Cd2MgZnS3Te [Pm], neutral S interstitial, 32-atom cell | AM05 | theoretical widest gap near the Fermi level 0.886 eV | theoretical gap between filled and empty levels 0.886 eV
ordered SnSi1.5Ge0.5C2 [R3m], (11-20) face, 6.8 Å thick layer | r2SCAN meta-GGA | density of states within about 0.2 eV of the Fermi level 0.152 states/eV per atom
ordered In0.5Ga0.5Se [R3m], freestanding sheet, 2-layer stack | PBE0@PBE (remark: doubtful) | ionization potential 6.10 eV
Heusler SnFe2V, Sn_Fe× defect, simulation box of 32 atoms | DFT (PBEsol) (remark: not the ground state) | mean outward shift of the defect site's first shell of neighbours 0.140 Å | largest shift of a host atom 0.152 Å
NbWMoReS8 [Pmm2] | rev-vdW-DF2 | theoretical band gap 0.00 eV
Al4PAs3 [Pmm2], Pb substituting for Al (next to 4 As), 6.25% Pb | r2SCAN meta-GGA | net spin moment of the cell 0.924 μB | largest spin moment on one atom 0.090 μB
InGa2N3 [P3m1] | PBE+D3 | theoretical widest gap near the Fermi level 0.504 eV | theoretical gap between filled and empty levels 0.504 eV
2H-elemental silver, (0001) face, 14.1 Å thick layer | DFT (PBEsol) | mean distance to the nearest neighbour 2.849 Å | distance between the film's outermost nuclei 11.79 Å | shortest distance between two atoms 2.849 Å
ordered Cd0.25Zn0.75O [P3m1], N_O defect (site 2 of 4), 1 out of 16 | PBE+D3 | theoretical gap between filled and empty levels 0.000 eV
ordered In0.5Ga0.5P0.25Sb0.75 [R3m] | PET-OMat-S (machine-learned potential) | shear modulus (Hill average) 23.80 GPa | Young's modulus (Hill average) 60.43 GPa | elastic constant C11 78.94 GPa | elastic constant C12 27.01 GPa | elastic constant C13 23.01 GPa | elastic constant C33 89.50 GPa
HfTi2VO8 [Cmmm], neutral O vacancy (next to 2 Ti and 1 V), 24-atom cell | DFT-LDA | net spin moment of the cell 3.896 μB
AlLu2Y3O9 [P31m] | SCAN (remark: doubtful: it includes the strain energy of another functional's geometry) | energy of mixing from YLuO3 and YAlO3 in the P3m1 structure -67.60 meV/atom
ordered Zr0.5Ti0.5Si [Pmn21], Ta_Ti defect, dopant: Ta, 12.5% | DFT (PBEsol) | density of states within about 0.4 eV of the Fermi level 0.364 states/eV per atom
Cu2Sb-type dimanganese arsenide | SevenNet-l3i5 (machine-learned potential) | volume 13.8 Å³/atom [observed: volume = 14.86 Å³/atom (diffraction)]
CaHfO2F2 [R3m], neutral Hf interstitial, 24-atom cell | PBE0@PBE | theoretical widest gap near the Fermi level 4.640 eV
Hf3Si3N8 [R3] | HSE06@PBE | theoretical band gap 4.08 eV
NbCl4 [C2/m] | GW (G0W0 from PBE) | theoretical band gap 2.23 eV
δ′-dititanium nitride | DFT (PBEsol) | volume 12.3 Å³/atom [observed: volume = 12.58 Å³/atom (diffraction)]
Ta2Hf3S6Se4 [P3m1], As_Se defect (site 4 of 4), 1 out of 12 | PBE+D3(BJ) | substitution energy 1.97 eV
Ga3AsSb2 [P3m1], Zn_Ga defect (next to 4 Sb), 1 out of 12 | SevenNet-l3i5 (machine-learned potential) | substitution energy 0.01 eV
NbTa2Ge6 [C222] | PET-OMAD-S (machine-learned potential) | formation energy -0.37 eV/atom
ruthenium metal, B_i× defect, simulation box of 36 atoms | DFT (PBE) | density of states within about 0.4 eV of the Fermi level 0.812 states/eV per atom
beta-cristobalite SiO2 [I-42d], H substituting for O, 1 in 16 | LAK | theoretical widest gap near the Fermi level 3.480 eV | theoretical gap between filled and empty levels 1.926 eV [observed: SiO2 (P3221): optical gap = 8.5 eV (the onset of absorption, not the exciton's peak, at 80 K, by optical absorption, on a single crystal)]
cassiterite (stannic oxide), (100) face, 4.8 Å thick layer | DFT (PBEsol) | surface energy 1.28 J/m2
CuNiCo [Imm2], (100) face, 6.2 Å thick layer | DFT (PBEsol) | density of states within about 0.2 eV of the Fermi level 1.292 states/eV per atom | spin polarisation near the Fermi level -75.34 % | largest spin moment on one atom 1.853 μB
HfZrO4 [P21/m], (010) surface, 5.4 Å film | DFT (PBEsol) (remark: doubtful: the cell's symmetry or starting geometry may have kept it from a lower structure) | ionization potential 5.18 eV
CdCl2-type cobalt(II) chloride, freestanding sheet, 1-layer | HSE06 hybrid DFT (remark: doubtful: the differences between the cells may be largely numerical noise or rounding) | ionization potential 7.97 eV
PdNi3 [Pmmm], (110) surface, 8.3 Å film | DFT (PBEsol) | surface energy 1.98 J/m2
BiPdHf [I4mm], (110) face, 7.2 Å thick layer | rev-vdW-DF2 | surface energy 1.21 J/m2
WAs2 [C2/m], (100) surface, 16.0 Å film | PET-OMat-S (machine-learned potential) | surface energy 1.09 J/m2
Ni2B [I4/mcm], (101) surface, 6.4 Å film | DFT (PBEsol) | surface energy 2.66 J/m2
ferroelectric lithium tantalate [R3c], (11-20) face, 5.1 Å thick layer | DFT (PBE) | ionization potential 6.18 eV